{"compound": "β-quartz GeO₂", "method": "PBE+D2", "computed direct band gap [eV]": 3.098, "measured": "GeO2 (rutile, P42/mnm): band gap 4.68 eV (10 K, optical absorption)"}
{"compound": "Na₃P", "space_group": "Fm3̄m, no. 225", "method": "HSEsol", "computed direct band gap [eV]": 1.314}